Computed values

r2SCAN meta-GGA gives Re2CuGa (P4/mmm, tetragonal) a calculated energy band gap of 0.00 eV.
r2SCAN meta-GGA gives Mg3Ni3VO8 (C2/m, monoclinic) a highest spin magnetic moment among all atomic sites of 1.670 μ_B.
GGA-PBE predicts that NbW2MoSe8 (P3m1, trigonal) has a D(E) averaged from about 0.4 eV below to about 0.4 eV above EF of 0.218 states/eV per atom.
DFT-LDA predicts that gamma''-FeN (+1% biaxial strain in the (001) plane) has a mean atomic volume of 9.0 Å³ per atom. Measurements on unstrained FeN (F-43m) find a volume of 9.99 Å³/atom (diffraction).
GGA-PBE predicts that CoCrGe2 (P21, monoclinic) (-2% uniaxial strain along [001]) has a cell parameter a of 4.774 Å, a b lattice parameter of 4.667 Å, a c lattice constant of 4.661 Å, a crystallographic density Dx of 8.193 g/cm3, a mean nearest-neighbor separation of 2.392 Å and a distance from cobalt to the closest atom in its first coordination shell of 2.367 Å.
GGA-PBE predicts that Pb2SeTe (R-3m) has a calculated energy band gap of 0.63 eV. As measured, PbSe0.5Te0.5 (alloy, Fm-3m) has a band gap of 0.3 eV (300 K, optical gap).
SevenNet-0 (machine-learned potential) predicts that NaFe4BiO8 (R3m, rhombohedral) (remark: not the ground state; without LO-TO splitting) has a highest phonon wavenumber at q = 0 (without LO–TO splitting) of 637 cm⁻¹.
rigid-ion Morse (force field) gives MgZn4O5 (P3m1, trigonal) (P3m1 order with 10% unlike pairs) an energy relative to the P3m1 ordering with 20% unlike pairs of 0.094 meV per atom.
r2SCAN meta-GGA gives Ga2Al2N2AsP (P2, monoclinic) (+0.5% biaxial strain in the (001) plane) a mean atomic volume of 15.7 Å³ per atom.
DFT-LDA gives BiSbTe3 (Immm, orthorhombic) a D(E) averaged from about 0.2 eV below to about 0.2 eV above EF of 0.653 states/eV per atom.
rev-vdW-DF2 predicts that TiPt4Te6Se4 (P3m1, trigonal) (+1.2% biaxial strain in the (0001) plane) has an energy difference ΔE with respect to the unstrained lattice of 3.000 meV per atom and an average in-plane stress (tensile positive) of 1.634 GPa.
EAM (force field) predicts that B2 MgAg (Pm-3m, cubic) (-1.5% uniaxial strain along [110]) (remark: without LO-TO splitting) has a highest phonon wavenumber at q = 0 (without LO–TO splitting) of 245 cm⁻¹.
MACE-MPA-0 (machine-learned potential) predicts that Co2NiCu (I4/mmm, tetragonal) (remark: without LO-TO splitting) has a highest phonon wavenumber at q = 0 (without LO–TO splitting) of 243 cm⁻¹.
AM05 predicts that cubic CdTe has a calculated minimum direct energy gap of 0.672 eV. Experimentally, CdTe (F-43m) has a band gap of 1.45 eV (bulk).
MACE-MPA-0 (machine-learned potential) gives InScTe3 (Cc, monoclinic) (remark: doubtful: it relaxed to a cell whose proportions differ from the given one's by over 8%) a B0 of 15 GPa.
MACE-MPA-0 (machine-learned potential) predicts that fluorite-type HgF2 has a mean atomic volume of 15.2 Å³ per atom. As measured, HgF2 (Fm-3m) has a volume of 14.17 Å³/atom (diffraction).
GGA-PBEsol gives Mg2LaNi9 (R-3m, rhombohedral) (+1% biaxial strain in the (0001) plane) a cell parameter a of 4.882 Å, a c lattice constant of 23.28 Å, a crystallographic density Dx of 7.420 g/cm3, a mean nearest-neighbor separation of 2.484 Å, a distance from nickel to the closest atom in its first coordination shell of 2.368 Å and a longest Ni bond length in the first coordination shell of 2.459 Å. As measured, unstrained Mg2LaNi9 (R-3m) has a density of 7.11 g/cm³. As measured, unstrained Mg2LaNi9 (PuNi3 type, R-3m) has a = 4.923 Å.
GGA-PBE predicts that Al3GaN4 (Pm-3m, cubic) (+2.25% biaxial strain in the (001) plane, other dimensions held) has an energy difference ΔE with respect to the unstrained lattice of 14.20 meV per atom and an average in-plane stress (tensile positive) of 10.93 GPa.
r2SCAN meta-GGA gives MgZn3O4 (Pmm2) (-0.8% uniaxial strain along [100]) a mean atomic volume of 11.8 Å³ per atom.
SevenNet-0 (machine-learned potential) gives W2CrO9 (Cmmm, orthorhombic) (remark: without LO-TO splitting) a highest phonon wavenumber at q = 0 (without LO–TO splitting) of 844 cm⁻¹.
GGA-PBE gives SrPbTi2O6 (Pmm2) (-0.75% biaxial strain in the (010) plane) (remark: doubtful) an electron effective mass m* of 0.65 m₀.
HSE06 hybrid DFT gives La4O4SSe (P2/m, monoclinic) a calculated minimum direct energy gap of 4.037 eV.
HSE06 hybrid DFT gives trigonal Te (P3121) (-1% biaxial strain in the (10-10) plane) a calculated minimum direct energy gap of 0.386 eV. In experiments on unstrained Te (hexagonal, P3121), the band gap is 0.32 eV (electrical conductivity).
SCAN gives a 2D form of In2TeSe an electron effective mass m* of 0.45 m₀.